First-principles data

Calculations on the (111) facet of beta-MgPd3 (Pm-3m) (film thickness 9.0 Å) with MACE-MPA-0 (machine-learned potential) yield a γ_surf of 1.23 J m⁻². Calculations on a free-standing 2D crystal of ordered Hf0.75Zr0.25Se2 (C2/m) (2 layers thick) with r2SCAN+D3(BJ) yield an energy of cleavage of 0.36 J m⁻². Calculations on the (11-20) surface of InGaBAs3 (P3m1) (3.9 Å film) with PBEsol yield an electron affinity (EA) of 3.93 eV. With LDA, we obtain for the (100) facet of ZnO (P42/mnm) (film thickness 5.5 Å) an electron affinity (EA) of 3.89 eV. In experiments on ZnO (wurtzite, P63mc), the electron affinity is 4.35 eV. With PBEsol, we obtain for MnS (R-3m) a lattice constant a of 3.576 Å and a unit cell dimension c of 8.653 Å. Calculations on a slab cut parallel to the (110) plane of ordered K0.5Na0.5H (≈10-Å-thick layer, film plane {100} in the underlying cubic frame) with LDA yield an ionisation energy of 3.90 eV. With r2SCAN, we obtain for the (100) facet of ThCr2Si2-type BaZn2P2 (film thickness 5.9 Å) an ionisation energy of 3.85 eV. Measurements on BaZn2P2 (I4/mmm) find an ionisation energy of 4.9 eV (powder, photoelectron yield spectroscopy). With LDA, we obtain for KLaTi2O6 (P4/mmm) a lattice constant a of 3.852 Å and a unit cell dimension c of 7.747 Å. With LDA+SOC, we obtain for a zirconium atom occupying a thorium lattice site (Zr_{Th}) in ThB6 (Pm-3m) (1 in every 4 substituted) (remark: doubtful) an energy of substitution of 2.55 eV. With r2SCAN, we obtain for a neutral hydrogen interstitial (H_{i}) in hcp Hf (P63/mmc) (36-atom supercell, elemental reference states) (remark: doubtful: it includes the strain energy of another functional's geometry) a ΔEf of -0.45 eV. With PBE, we obtain for the (11-20) facet of Sr2OS (R-3m) (film thickness 3.9 Å) a γ_surf of 0.58 J m⁻². With SevenNet-l3i5 (machine-learned potential), we obtain for Sc2InAlGaN5 (C2/m) a formation enthalpy of -0.91 eV per atom. Calculations on CoAl7 (C2/m) with PBEsol yield a shortest interatomic distance d_min of 2.553 Å. With HSE06@PBE, we obtain for the (100) facet of ordered AlP0.2As0.8 (I-4) (film thickness 17.8 Å) a calculated energy band gap of 0.79 eV. Calculations on Mo3CrN4 (P-6m2) with r2SCAN (remark: doubtful) yield a formation enthalpy of -0.46 eV per atom. Calculations on Si4GeC3 (P1) with PBEsol (remark: doubtful: the cell and its end members may not have kept one structure) yield an enthalpy of mixing ΔH_mix from the Cmc21 end members SiGe and SiC of -9.957 meV atom⁻¹.